DFT results

At the DFT-PBEsol level, the (001) surface of Ta3GeSi5 in C2, #5 (6.6 Å film) shows a density of states within about 0.2 eV of the Fermi energy of 0.810 states/eV per atom.
According to DFT-PBE, an Au atom occupying a Ni lattice site (site 5 of 5) in Fe3Co4Ni5 in Pm, #6 (20% Au) has a density of states within about 0.4 eV of the Fermi energy of 0.807 states/eV per atom, an electron spin polarization in an energy window around EF of -57.42 %, a total magnetic moment per cell of 17.17 Bohr magnetons and a highest spin magnetic moment among all atomic sites of 2.778 Bohr magnetons.
At the DFT (LDA) level, neutral O at an interstitial site in SiC in P3m1, #156 (40-atom cell) shows a calculated widest band gap in the vicinity of the Fermi level of 1.366 eV and a calculated highest occupied to lowest unoccupied eigenvalue gap of 1.366 eV. When undoped SiC (4H, P63mc) is measured, the band gap is 3.3 eV (indirect).
According to PBE+D3(BJ), GeCrTe3 in R-3 has a highest spin magnetic moment among all atomic sites of 2.805 Bohr magnetons. Experiment gives GeCrTe3 (R-3) an ordered moment of 3 μB (layered van der Waals crystal, ferromagnetic, single crystal, for Cr, 10 K, magnetization).
At the AM05 level, a (100) film of TaW (about 8 Å thick, with Ti for the outermost Ta) shows a density of states within about 0.2 eV of the Fermi energy of 1.272 states/eV per atom.
At the DFT-PBE level, a Zn atom occupying a Ga lattice site in GaAl2N3 in P63mc, #186 (1 in 8) shows a unit cell dimension a of 3.154 Å, a lattice constant c of 15.37 Å, an average of the 4 shortest interatomic distances from the doping site of 2.014 Å and a volume change per atom of 0.183 %.
According to SevenNet-l3i5 (machine-learned potential), a neutral vacant O site (site 5 of 5) in TaNbO5 in Pm, #6 (28-atom cell, from the pure elements) has an E_f of 4.99 eV.
According to MACE-MPA-0 (machine-learned potential), the (11-20) surface of BaNa2S2 in P-3m1, #164 (6.8 Å film) has an E_surf of 0.53 J m-2.
According to DFT-HSE06, the (010) surface of CdZnO2 in Cm, #8 (6.8 Å film) has an electron affinity χ of 4.51 eV.
At the PBE+rVV10L level, a 2D form of B2CTe in P3m1, #156 (3 layers) (remark: doubtful) shows a work function of 3.06 eV.
According to DFT (LDA), a Pb atom occupying an Al lattice site (site 2 of 2) in defect chalcopyrite CdAl2Te4 (1 in 10) has a calculated widest band gap in the vicinity of the Fermi level of 1.008 eV and a calculated highest occupied to lowest unoccupied eigenvalue gap of 0.000 eV.
At the DFT-PBEsol level, a neutral vacant N site in Al2NP in R-3m, #166 (28-atom cell, from the pure elements) shows an E_f of 3.73 eV.
According to PET-OMat-S (machine-learned potential), FeCu4Al5 in P4/mmm, #123 has a B0 of 128 GPa.
According to DFT (LDA), a (100) slab of HfO2 (about 12 Å thick, with S for the outermost O) has an electron affinity χ of 5.30 eV.
At the DFT (LDA) level, a neutral vacant Al site in InAlAsSb in P2221, #17 (32-atom cell, from the pure elements) (remark: doubtful: it includes the strain energy of another functional's geometry) shows an E_f of 3.11 eV.
According to DFT-PBE, a Sn atom occupying an In lattice site in Nb3In in Pm-3n, #223 (1 in 8) (remark: doubtful: it includes the strain energy of another functional's geometry) has a substitution energy E_sub of -0.71 eV.
At the DFT-r2SCAN level, CuAg5GaSn in Amm2 shows an average distance between Ag and its 12 nearest neighbours of 2.898 Å.
According to DFT-r2SCAN, the (11-20) surface of Ba2N in R-3m, #166 (5.9 Å film) has a mean NN distance of 2.480 Å, a film thickness measured between the outermost atomic centers of 4.226 Å and a shortest interatomic distance of 2.399 Å.
At the DFT (LDA) level, PdNiAuAg in Cm (remark: doubtful) shows a density of states within about 0.4 eV of the Fermi energy of 0.949 states/eV per atom and an electron spin polarization in an energy window around EF of -32.27 %.
At the PET-OMat-S+D3(BJ) (machine-learned potential) level, As2Sb2S3Te3 in P-1, #2 shows a volume per atom of 25.8 Å^3/atom.
At the SCAN level, the (110) surface of B2 CsBr (9.0 Å film) shows a calculated E_gap of 4.62 eV. Measurements on bulk CsBr (Pm-3m) find a band gap of 7.3 eV.
At the DFT-r2SCAN level, the (110) surface of YCu in Pm-3m, #221 (4.8 Å film) (remark: doubtful: it includes the strain energy of another functional's geometry) shows an E_surf of 1.13 J m-2.
At the DFT-PBEsol level, a Ga atom occupying a Ge lattice site in MoAlGe in P3212, #153 (1 in 9) shows a unit cell dimension a of 4.807 Å, a lattice constant c of 6.660 Å, an average of the 10 shortest interatomic distances from the doping site of 2.712 Å and a volume change per atom of 0.151 %.
At the WC level, a 2D form of PbSnO2 (remark: doubtful) shows an ionization potential of 4.32 eV.